Simulation summary

Compound  Space group  Case  observed  Theory  Remark  Result
TiWS2Te2  P-6m2  +1% uniaxial strain along [11-20]  -  rVV10  -  largest spin moment on one atom 0.194 μB; energy relative to the unstrained cell 0.836 meV/atom; uniaxial stress, positive in tension 1.137 GPa
intermetallic Li₂AgSn  No. 225  -  volume 17.68 Å³/atom (diffraction)  LDA  -  volume 16 Å³/atom
YSO  Cmce  -  -  r2SCAN  doubtful  mean electron mass 0.54 m_e
magnesium hafnium nitride MgHfN₂  No. 141  -  -  r2SCAN  -  lattice constant a 4.406 Å; lattice constant c 9.119 Å; density 8.662 g/cm³; mean distance to the nearest neighbour 2.190 Å; shortest distance from Hf to its first shell of neighbours 2.184 Å; longest distance from Hf to its first shell of neighbours 2.205 Å